Computed values

Q: What does HSE06 hybrid DFT give for the gallium telluride Ga2Te5 (space group #87) (uniaxially strained by +1.5% along [100])?
A: The cell parameter along the c axis is 6.908 Å, the calculated density is 5.563 g/cm^3, the average nearest-neighbor distance is 2.700 Å, the d_min(Ga–first shell) is 2.647 Å, the distance from gallium to the furthest atom in its first coordination sphere is 2.650 Å and the mean transverse strain ε_trans is 0.070 %.
In the lab, unstrained Ga2Te5 (I4/m) shows a = 7.913, c = 6.848 Å (X-ray diffraction). In the lab, unstrained Ga2Te5 (tetragonal, I4/m) shows a density of 5.85 g/cm³.

Task: estimate the HSE06 hybrid DFT result for Al3B2As5 (space group R3m) (-2.4% biaxial strain in the (10-10) plane).
Answer: cell parameter along the c axis 45.80 Å, calculated density 4.293 g/cm^3, average nearest-neighbor distance 2.211 Å, d_min(B–first shell) 2.034 Å, distance from boron to the furthest atom in its first coordination sphere 2.287 Å and ε_⊥ (normal to the (10-10) plane) 1.470 %

Q: What does r2SCAN meta-GGA give for C4SiTaV2 (space group #156) (ε_biax = +2% in the (10-10) plane)?
A: The cell parameter along the c axis is 10.89 Å, the calculated density is 6.188 g/cm^3, the average nearest-neighbor distance is 1.951 Å, the d_min(C–first shell) is 1.905 Å, the distance from carbon to the furthest atom in its first coordination sphere is 2.082 Å and the ε_⊥ (normal to the (10-10) plane) is -1.521 %.

Task: estimate the r2SCAN meta-GGA result for stannite CdCu2S4Sn (space group #121) (uniaxially strained by +3.6% along [100]).
Answer: cell parameter along the c axis 10.74 Å, calculated density 4.733 g/cm^3, average nearest-neighbor distance 2.363 Å, d_min(Cd–first shell) 2.554 Å, distance from cadmium to the furthest atom in its first coordination sphere 2.554 Å and mean transverse strain ε_trans -1.423 %
In the lab, unstrained CdCu2S4Sn (stannite, I-42m) shows a = 5.586, c = 10.834 Å (300 K). In the lab, unstrained CdCu2S4Sn (tetragonal, I-42m) shows a density of 4.77 g/cm³ (X-ray density).

Task: estimate the DFT (PBEsol) result for the iridium aluminum germanide Ir5Al4Ge (space group #123) (uniaxially strained by +1% along [110]) (remark: doubtful: the k-mesh, or the interpolation on it, may be too coarse).
Answer: cell parameter along the c axis 15.66 Å and mean transverse strain ε_trans -0.372 %

Q: What does r2SCAN meta-GGA give for Bi2BrLaO4 (space group #123) (uniaxially strained by -0.8% along [100])?
A: The cell parameter along the c axis is 9.419 Å, the calculated density is 7.857 g/cm^3, the average nearest-neighbor distance is 2.438 Å, the d_min(Bi–first shell) is 2.244 Å, the distance from bismuth to the furthest atom in its first coordination sphere is 2.256 Å and the mean transverse strain ε_trans is 0.263 %.

Q: What does r2SCAN meta-GGA give for In3NAs2 (space group P3m1) (+1% biaxial strain in the (10-10) plane)?
A: The cell parameter along the c axis is 10.17 Å, the calculated density is 5.835 g/cm^3, the average nearest-neighbor distance is 2.407 Å, the d_min(In–first shell) is 2.170 Å, the distance from indium to the furthest atom in its first coordination sphere is 2.662 Å and the ε_⊥ (normal to the (10-10) plane) is -0.974 %.

Task: estimate the HSE06 hybrid DFT result for K2CaCdSb2 (space group P-4m2) (+2.4% uniaxial strain along [100]).
Answer: cell parameter along the c axis 8.347 Å, calculated density 3.694 g/cm^3, average nearest-neighbor distance 3.249 Å, d_min(K–first shell) 3.623 Å, distance from potassium to the furthest atom in its first coordination sphere 3.921 Å and mean transverse strain ε_trans -0.491 %

Q: What does r2SCAN meta-GGA give for chalcopyrite BeGeN2 (ε_biax = +1.6% in the (100) plane)?
A: The cell parameter along the c axis is 8.574 Å, the calculated density is 4.846 g/cm^3, the average nearest-neighbor distance is 1.808 Å, the d_min(Be–first shell) is 1.786 Å, the distance from beryllium to the furthest atom in its first coordination sphere is 1.790 Å and the ε_⊥ (normal to the (100) plane) is -1.369 %.

Q: What does r2SCAN meta-GGA give for NiAuSn (space group I4/mmm) (+1.5% uniaxial strain along [100])?
A: The cell parameter along the c axis is 12.50 Å, the calculated density is 11.94 g/cm^3, the average nearest-neighbor distance is 2.667 Å, the d_min(Ni–first shell) is 2.644 Å, the distance from nickel to the furthest atom in its first coordination sphere is 2.886 Å and the mean transverse strain ε_trans is -0.484 %.

Task: estimate the r2SCAN meta-GGA result for wurtzite MgSe (space group P63mc) (-2.4% biaxial strain in the (10-10) plane).
Answer: cell parameter along the c axis 6.642 Å, calculated density 3.354 g/cm^3, average nearest-neighbor distance 2.550 Å, d_min(Se–first shell) 2.550 Å, distance from selenium to the furthest atom in its first coordination sphere 2.563 Å and ε_⊥ (normal to the (10-10) plane) 2.484 %
Experimentally, unstrained MgSe (hexagonal, P63mc) has a = 4.145, c = 6.723 Å. Experimentally, unstrained MgSe (rock salt, Fm-3m) has a density of 4.21 g/cm³.

Q: What does DFT (PBEsol) give for the barium oxide BaO2 (space group #63) (uniaxially strained by -3.6% along [010])?
A: The cell parameter along the c axis is 5.161 Å, the calculated density is 4.788 g/cm^3, the average nearest-neighbor distance is 1.850 Å, the d_min(O–first shell) is 1.474 Å and the distance from oxygen to the furthest atom in its first coordination sphere is 1.474 Å.
Experiment gives unstrained BaO2 (tetragonal, I4/mmm) a density of 5.43 g/cm³.

Task: estimate the r2SCAN meta-GGA result for the lanthanum iridium arsenide LaIrAs (space group #109) (ε_biax = -2% in the (100) plane).
Answer: cell parameter along the c axis 14.63 Å, calculated density 10.31 g/cm^3, average nearest-neighbor distance 2.674 Å, d_min(As–first shell) 2.414 Å, distance from arsenic to the furthest atom in its first coordination sphere 2.465 Å and ε_⊥ (normal to the (100) plane) 2.515 %

Q: What does HSE06 hybrid DFT give for BiF5K2O (space group #107) (remark: doubtful: two programs disagree under PBEsol)?
A: The cell parameter along the c axis is 9.810 Å and the average distance from the K site to its 12 nearest neighbors is 3.207 Å.

Q: What does r2SCAN meta-GGA give for rhombohedral BaO3Ti (space group #160) (uniaxially strained by +1.5% along [11-20])?
A: The cell parameter along the c axis is 6.972 Å, the calculated density is 5.917 g/cm^3, the average nearest-neighbor distance is 2.070 Å, the d_min(Ti–first shell) is 1.867 Å, the distance from titanium to the furthest atom in its first coordination sphere is 2.205 Å and the mean transverse strain ε_trans is -0.357 %.
In experiments on unstrained BaO3Ti (P4mm), the density is 6.04 g/cm³. In experiments on unstrained BaO3Ti (R3m), a = 5.655, c = 6.955 Å (diffraction).

Task: estimate the r2SCAN meta-GGA result for LiNbO3-type MgO3Sn (remark: doubtful: two programs disagree under PBEsol).
Answer: cell parameter along the c axis 14.04 Å

Q: What does r2SCAN meta-GGA give for BaMnGa2Ge (space group P4/mmm) (+2.4% biaxial strain in the (100) plane)?
A: The cell parameter along the c axis is 4.748 Å, the calculated density is 6.180 g/cm^3, the average nearest-neighbor distance is 2.572 Å, the d_min(Ba–first shell) is 3.346 Å, the distance from barium to the furthest atom in its first coordination sphere is 3.394 Å and the ε_⊥ (normal to the (100) plane) is -0.440 %.

Task: estimate the r2SCAN meta-GGA result for MAX-phase CGaTa2 (uniaxially strained by +2.4% along [1-100]).
Answer: cell parameter along the c axis 13.41 Å, calculated density 12.88 g/cm^3, average nearest-neighbor distance 2.332 Å, d_min(Ta–first shell) 2.176 Å, distance from tantalum to the furthest atom in its first coordination sphere 2.199 Å and mean transverse strain ε_trans -0.663 %
In the lab, unstrained CGaTa2 (MAX phase, P63/mmc) shows a = 3.1, c = 13.57 Å. In the lab, unstrained CGaTa2 (P63/mmc) shows a density of 13.01 g/cm³ (X-ray diffraction).

Q: What does HSE06 hybrid DFT give for the cesium magnesium hydride Cs2MgH4 (space group #139) (uniaxially strained by +0.8% along [100])?
A: The cell parameter along the c axis is 14.95 Å, the calculated density is 3.512 g/cm^3, the average nearest-neighbor distance is 2.316 Å, the d_min(Mg–first shell) is 1.941 Å, the distance from magnesium to the furthest atom in its first coordination sphere is 2.168 Å and the mean transverse strain ε_trans is -0.197 %.
In experiments on unstrained Cs2MgH4 (I4/mmm), a = 4.326, c = 14.76 Å (X-ray and neutron powder diffraction at ambient conditions).

Task: estimate the r2SCAN meta-GGA result for chalcopyrite BeN2Si (ε_biax = +0.75% in the (100) plane).
Answer: cell parameter along the c axis 8.181 Å, calculated density 3.213 g/cm^3, average nearest-neighbor distance 1.753 Å, d_min(Si–first shell) 1.745 Å, distance from silicon to the furthest atom in its first coordination sphere 1.746 Å and ε_⊥ (normal to the (100) plane) -0.603 %
In the lab, unstrained BeN2Si (wurtzite, P63mc) shows a density of 3.12 g/cm³ (pycnometric).

Q: What does HSE06 hybrid DFT give for InFeF6 (space group P-1)?
A: The cell parameter along the c axis is 5.599 Å, the calculated density is 3.949 g/cm^3, the average nearest-neighbor distance is 1.950 Å, the d_min(F–first shell) is 1.932 Å and the distance from fluorine to the furthest atom in its first coordination sphere is 2.076 Å.

Task: estimate the HSE06 hybrid DFT result for the zirconium titanium nickel germanide ZrTiNi2Ge2 (space group #160) (remark: doubtful: two programs disagree under PBEsol).
Answer: cell parameter along the c axis 19.89 Å

Q: What does r2SCAN meta-GGA give for HfTiCu intermetallic (space group #107) (uniaxially strained by +1.5% along [100])?
A: The cell parameter along the c axis is 10.73 Å, the calculated density is 9.476 g/cm^3, the average nearest-neighbor distance is 2.728 Å, the d_min(Ti–first shell) is 2.659 Å, the distance from titanium to the furthest atom in its first coordination sphere is 3.393 Å and the mean transverse strain ε_trans is -0.490 %.

Q: What does r2SCAN meta-GGA give for C3Si2Ti (space group #156) (ε_biax = +1% in the (10-10) plane)?
A: The cell parameter along the c axis is 7.947 Å, the calculated density is 3.396 g/cm^3, the average nearest-neighbor distance is 1.919 Å, the d_min(Ti–first shell) is 1.992 Å, the distance from titanium to the furthest atom in its first coordination sphere is 2.103 Å and the ε_⊥ (normal to the (10-10) plane) is -0.471 %.

Task: estimate the r2SCAN meta-GGA result for the iron nitride Fe3N2 (space group #139) (remark: not the ground state; doubtful: the cells may be in different spin or electronic states, so their differences needn't come from the stated change).
Answer: cell parameter along the c axis 11.62 Å, calculated density 6.604 g/cm^3, average nearest-neighbor distance 1.933 Å, d_min(Fe–first shell) 1.850 Å and distance from iron to the furthest atom in its first coordination sphere 2.076 Å

Task: estimate the r2SCAN meta-GGA result for Al2As5BGa2 (space group #160) (ε_biax = +1.5% in the (10-10) plane).
Answer: cell parameter along the c axis 48.68 Å, calculated density 4.470 g/cm^3, average nearest-neighbor distance 2.342 Å, d_min(As–first shell) 2.080 Å, distance from arsenic to the furthest atom in its first coordination sphere 2.500 Å and ε_⊥ (normal to the (10-10) plane) -0.875 %

Q: What does r2SCAN meta-GGA give for AsBaBrCa (space group #166) (remark: doubtful: two programs disagree under PBEsol)?
A: The cell parameter along the c axis is 38.92 Å.

Task: estimate the r2SCAN meta-GGA result for the cesium silver rhodium fluoride CsAg2RhF6 (space group #148) (uniaxially strained by +1.6% along [11-20]).
Answer: cell parameter along the c axis 14.89 Å, calculated density 5.313 g/cm^3, average nearest-neighbor distance 2.154 Å, d_min(Ag–first shell) 2.331 Å, distance from silver to the furthest atom in its first coordination sphere 2.631 Å and mean transverse strain ε_trans -0.738 %

Task: estimate the DFT (PBEsol) result for the strontium rhenium germanide SrReGe (space group #129) (remark: doubtful).
Answer: cell parameter along the c axis 9.466 Å

Q: What does r2SCAN meta-GGA give for Rb4SeTe (space group R-3m) (-1.2% biaxial strain in the (11-20) plane)?
A: The cell parameter along the c axis is 28.41 Å, the calculated density is 3.222 g/cm^3, the average nearest-neighbor distance is 3.495 Å, the d_min(Se–first shell) is 3.440 Å, the distance from selenium to the furthest atom in its first coordination sphere is 3.564 Å and the ε_⊥ (normal to the (11-20) plane) is 1.159 %.

Task: estimate the HSE06 hybrid DFT result for Tl2HgSiSe4 (space group I-42m) (+3% biaxial strain in the (100) plane).
Answer: cell parameter along the c axis 6.990 Å, calculated density 6.798 g/cm^3, average nearest-neighbor distance 2.631 Å, d_min(Hg–first shell) 2.739 Å, distance from mercury to the furthest atom in its first coordination sphere 2.739 Å and ε_⊥ (normal to the (100) plane) -2.226 %
In the lab, unstrained Tl2HgSiSe4 (tetragonal, I-42m) shows a = 8.003, c = 6.688 Å and a density of 7.39 g/cm³ (X-ray density).

Q: What does r2SCAN meta-GGA give for HYSe2 (space group R3m) (remark: doubtful)?
A: The cell parameter along the c axis is 22.68 Å.